Simulation summary

With PET-OMAD-S (machine-learned potential), we obtain for orthorhombic Mg4Cd4S4TeSe3 [Imm2, orthorhombic] an average volume per atom of 26.0 Å^3/atom.
Calculations on hexagonal LaYCl6 [P-6, hexagonal] with r²SCAN (remark: doubtful) yield a reciprocal of the direction-averaged inverse hole effective mass of 1.719 m₀.
Calculations on a neutral P vacancy in Al2PAs [R3m] (under -1% of biaxial strain in the (0001) plane ({111} on the underlying cubic axes), 28-atom cell) with rSCAN yield a net magnetic moment of the simulation cell (spin only) of 1 Bohr magnetons and a max. atomic spin moment m_s of 0.065 Bohr magnetons.
Calculations on a Sc_{Ti} center (next to 6 Se) in trigonal Ti2SSe3 [P3m1, trigonal] (substituted fraction x = 1/8) with GGA-PBE yield a N(E) within ~0.4 eV of E_F of 0.498 states/eV per atom.
With GGA-PBE, we obtain for Ge5Si [I-4m2] an average volume per atom of 23.3 Å^3/atom.
With GGA-PBEsol, we obtain for a V_{Se}^× center (next to 6 Pb) in trigonal Pb2SnSe3 [P-3m1, trigonal] (calculated in a cell of 24 atoms) a mean outward displacement of first-shell atoms from the defect site of -0.093 angstrom and a largest host-atom relaxation distance of 0.130 angstrom.
Calculations on orthorhombic VW2CN2(010) surface [Amm2, orthorhombic] (4.3 Å slab) with GGA-PBEsol yield a vacuum work function of 4.40 eV.
With GGA-PBE, we obtain for the (110) surface of CaCrO4 [I41/amd] (13.0 Å film) (remark: doubtful) a calculated band-gap energy of 2.17 eV.
Calculations on a Sr_{Rb} center in rhombohedral RbO3Cl [R3m, rhombohedral] (doped with 14.3% strontium) with GGA-PBE yield a net magnetic moment of the simulation cell (spin only) of 0.997 Bohr magnetons and a max. atomic spin moment m_s of 0.085 Bohr magnetons.
With r2SCAN+D3(BJ), we obtain for orthorhombic RbTlTe(010) surface [Pnma, orthorhombic] (5.1 Å slab) (remark: doubtful: it includes the strain energy of another functional's geometry) a surface energy σ of 0.25 J m-2.
With AM05, we obtain for hexagonal Sc2TaNbN4(11-20) surface [P-6m2, hexagonal] (7.7 Å slab) a vacuum work function of 2.88 eV.
With GGA-PBEsol, we obtain for the (11-20) surface of 2H-ScCuO2 [P63/mmc] (4.8 Å film) a calculated E_g (direct) of 2.026 eV. Experimentally, bulk ScCuO2 (3-layer polytype, R-3m) has an optical gap of 3.88 eV (powder, UV-vis absorption spectra).
Calculations on monoclinic Co2GeSi(100) surface [C2/m, monoclinic] (5.8 Å slab) with r²SCAN yield a vacuum work function of 4.47 eV.
Calculations on the (0001) surface of ilmenite-type ZnSnO3 [R-3] (4.7 Å film) with GGA-PBEsol yield an electron affinity (EA) of 4.22 eV.
Calculations on an As_{Te} center (site 2 of 2) in monoclinic Cd5S2SeTe2 [Cm, monoclinic] (substituted fraction x = 1/6) with r²SCAN (remark: doubtful: the moment doesn't fit the electron count, so bands are partly filled on this k-mesh) yield a net magnetic moment of the simulation cell (spin only) of 0.542 Bohr magnetons and a max. atomic spin moment m_s of 0.075 Bohr magnetons.
Calculations on the (001) surface of rock-salt BaSe [Fm-3m] (13.1 Å film) with GGA-PBEsol yield a calculated E_g (direct) of 1.762 eV. As measured, bulk BaSe (NaCl type, Fm-3m) has a smallest direct gap of 3.66 eV (single crystal, 2 K, direct gap at X point).
With revPBE, we obtain for cubic ZnCd3Se4 [P-43m, cubic] a calculated maximum gap around the Fermi energy of 0.813 eV and a calculated HOMO-LUMO gap of 0.813 eV.
With PET-OMat-S (machine-learned potential), we obtain for tetragonal Pb4SnSe5 [I4/mmm, tetragonal] (remark: without LO-TO splitting) an ω_max(Γ) of 138 1/cm. In the lab, Pb0.8Sn0.2Se (alloy, Fm-3m) shows a highest zone-centre phonon of 49 cm⁻¹ (film, 300 K, infrared reflectance).
Calculations on orthorhombic ZnCdIn2Al2O8 [Imm2, orthorhombic] with r²SCAN (remark: doubtful) yield a reciprocal of the direction-averaged inverse hole effective mass of 1.671 m₀.
With rev-vdW-DF2, we obtain for an isolated sheet of monoclinic CrCl3 (thickness of 2 layers) a max. atomic spin moment m_s of 2.843 Bohr magnetons.
Calculations on tetragonal Cd4Te2SeS [P-42m, tetragonal] with GGA-PBE yield a bulk modulus B of 40 GPa.
Calculations on trigonal NiSi2(11-20) surface [P-3m1, trigonal] (5.7 Å slab) with GGA-PBEsol yield a surface energy σ of 1.24 J m-2.
Calculations on a V_{As}^× center (next to 1 Al and 3 Ga) in tetragonal Ga4AlAs5 [I-4, tetragonal] (calculated in a cell of 30 atoms) with GGA-PBE yield a mean outward displacement of first-shell atoms from the defect site of -0.223 angstrom and a largest host-atom relaxation distance of 0.540 angstrom.
Calculations on chalcopyrite CuInSe2(110) surface (6.1 Å slab) with HSE yield a calculated band-gap energy of 1.60 eV. Experimentally, bulk CuInSe2 (chalcopyrite, I-42d) has a band gap of 1.02 eV (300 K).